Simulation summary

TM predicts that C₂Cu₃Ni₃ in No. 155 (1/1 SL) (remark: doubtful: it includes the strain energy of another functional's geometry) has a formation energy of 0.3 eV per atom. PET-OMat-S+D3(BJ) (machine-learned potential) gives Sr2CeZrN4 in P2/m (1 + 1 superlattice) a bulk modulus of 138 GPa. HSE predicts that Ag₂Al₃CuMoW in No. 99 (1/1 SL) has a computed band gap of 0.0 eV. MVS predicts that alpha-manganese selenide (remark: not the ground state) has a largest spin moment on one atom of 4.524 μB. r²SCAN+rVV10 gives CoIrMo₂ in No. 139 a volume of 14 Å³ per atom. HSE gives Sr4SbBiO in I4mm a computed band gap of 1.6 eV. N12 predicts that AuPbSnSr in No. 12 (2/2 SL) has a density of states within about 0.4 eV of the Fermi level of 0.419 states/eV per atom. SOGGA predicts that CoPdSi₂ in No. 11 (1/1 SL) has a volume of 13 Å³ per atom. HSE gives NTiW₂ in No. 129 (remark: doubtful: the cell isn't fully relaxed) a density of states within about 0.4 eV of the Fermi level of 0.466 states/eV per atom. M05 gives CaNa₂Sb₂Sr in No. 115 (3/3 SL) a computed band gap of 3.3 eV. r²SCAN gives chalcopyrite cadmium silicon arsenide in No. 122 a hole mass (harmonic mean over directions) of 0.161 m_e. SevenNet-l3i5 (machine-learned potential) gives Ge₂HfO₆Zr in No. 7 (2/2 SL) a bulk modulus of 103 GPa. PET-OMAD-S (machine-learned potential) predicts that Ag8InSbBi2 in P-4m2 (2 + 2 superlattice) has a formation energy of 0.0 eV per atom. mBEEF gives VCoIrSi3 in R3m (2 + 2 superlattice) a density of states within about 0.4 eV of the Fermi level of 0.404 states/eV per atom. GGA-PBEsol predicts that Al₂CoNiTi in No. 7 (2/2 SL) has a density of states within about 0.4 eV of the Fermi level of 0.912 states/eV per atom, a spin polarisation near the Fermi level of -9.27 % and a largest spin moment on one atom of 0.736 μB. HSE gives L12 Pt₃Ti in No. 221 a volume of 15 Å³ per atom. Measurements on it find a volume of 14.80 Å³/atom (diffraction). r²SCAN gives SnTi₂ in No. 194 a formation energy of -0.4 eV per atom. HSE gives cubic calcium metasilicate perovskite a computed band gap of 5.9 eV. GGA-PBEsol predicts that DyGdH₆ in No. 187 (1/1 SL) has a formation energy of -0.6 eV per atom. HSE gives Cd₄Mg₂S₄SeTe in No. 8 a formation energy of -0.9 eV per atom. SOGGA gives Cr₂InMn₃ in No. 123 a density of states within about 0.4 eV of the Fermi level of 1.029 states/eV per atom. PET-MAD-S 1.6 (machine-learned potential) predicts that BaPdAgBiSb in Pma2 (2 + 2 superlattice) has a volume of 27 Å³ per atom. optB86b-vdW gives CaSi₄U in No. 51 (2/2 SL) (remark: not the ground state) a density of states within about 0.4 eV of the Fermi level of 1.129 states/eV per atom, a spin polarisation near the Fermi level of 29.44 % and a largest spin moment on one atom of 1.180 μB. HSE predicts that Cu3Ti in Pmmn has a volume of 13 Å³ per atom. N12 gives Al₃LaRu in No. 221 a computed band gap of 0.0 eV. PET-OMat-S (machine-learned potential) predicts that Ni₂PdTa in No. 59 has a volume of 13 Å³ per atom. r²SCAN predicts that MoNi₄V in No. 59 (2/2 SL) has a volume of 12 Å³ per atom. HSE gives CoGe₂NiZr₂ in No. 26 (1/1 SL) a formation energy of -0.7 eV per atom. GGA-PBEsol gives CeO₄Sn in No. 129 (2/2 SL) a volume of 12 Å³ per atom. PBEsol+U predicts that GdAsO4 in I41/amd has a computed band gap of 3.9 eV. r²SCAN predicts that P₄Sc₂Ti₃Zr₃ in No. 31 (2/2 SL) has a density of states within about 0.4 eV of the Fermi level of 0.673 states/eV per atom. r²SCAN gives Cu₂ScSi₂Zr in No. 11 (1/1 SL) a mean distance from Zr to its 16 nearest neighbours of 3.030 Å and a mean distance from Sc to its 16 nearest neighbours of 3.034 Å.